Simulation summary

Q: What does HSE06 give for MgSO4 (magnesium sulfate) [Cmcm]?
A: The calculated direct gap Eg,dir is 7.963 eV.

Q: What does PET-OMAD-S (machine-learned potential) give for AlPO4 (aluminum phosphate) [I-4]?
A: The volume is 15.8 Å³ per atom.
As measured, AlPO4 (P3221) has a volume of 12.88 Å³/atom (298 K, diffraction).

Task: estimate the optB88-vdW result for V6ZnAu [Pm-3].
Answer: net magnetic moment μ 0.28 μ_B/atom

Task: estimate the PBEsol result for Ru7Rh [Fmm2].
Answer: N(E) within ~0.2 eV of EF 0.803 states/eV per atom

Q: What does SCAN+rVV10 give for In5AlAs2Sb4 [P3m1] (+2% biaxial strain in the (0001) plane)?
A: The strain energy is 7.673 meV per atom and the average in-plane stress (tensile positive) is 2.100 GPa.

Task: estimate the MACE-MPA-0 (machine-learned potential) result for Al3BNP3 [Cm] (under 6 GPa pressure).
Answer: volume 14.8 Å³ per atom

Q: What does PBE0-1/3 give for ordered Cd0.75Zn0.25Te [Amm2] (-1.5% uniaxial deformation along [100])?
A: The volume is 33.2 Å³ per atom.

Q: What does vdW-DF3-opt1 give for Ta2MoN3 [R32] (-1% uniaxial deformation along [0001])?
A: The volume is 10.5 Å³ per atom.